Computed values

Task: estimate the PBE result for SiO2 in Cc.
Answer: mean atomic volume 15.7 Å^3/atom
Experiment gives SiO2 (Cc) a volume of 14.65 Å³/atom (diffraction).

Task: estimate the r2SCAN result for MgCdAl3InS8 in R3m.
Answer: mean atomic volume 20.0 Å^3/atom

Task: estimate the PBEsol result for Na3S2O in P3.
Answer: mean atomic volume 19.1 Å^3/atom

Q: What does PBEsol give for L10 PtNi?
A: The mean atomic volume is 12.8 Å^3/atom.

Q: What does SevenNet-0 (machine-learned potential) give for FePtGa2 in P4/mmm?
A: The mean atomic volume is 13.8 Å^3/atom.

Task: estimate the PET-OMat-S (machine-learned potential) result for HfZrO4 in P21.
Answer: mean atomic volume 11.4 Å^3/atom

Task: estimate the LDA result for Sn2AgAu in P-3m1.
Answer: mean atomic volume 21.9 Å^3/atom

Q: What does r2SCAN give for Si5C in I-4m2?
A: The mean atomic volume is 16.5 Å^3/atom.

Task: estimate the PET-OMat-S (machine-learned potential) result for TaZrSi4 in F222.
Answer: mean atomic volume 15.6 Å^3/atom

Q: What does MACE-MPA-0 (machine-learned potential) give for Zr2CN in P4/mmm?
A: The mean atomic volume is 12.6 Å^3/atom.

Q: What does PBE give for Ta2TiGe2Si4 in C222?
A: The mean atomic volume is 15.1 Å^3/atom.

Task: estimate the SevenNet-0 (machine-learned potential) result for GeTe in P6_3/mmc.
Answer: mean atomic volume 27.3 Å^3/atom
Experimentally, GeTe (Fm-3m) has a volume of 27.16 Å³/atom (diffraction).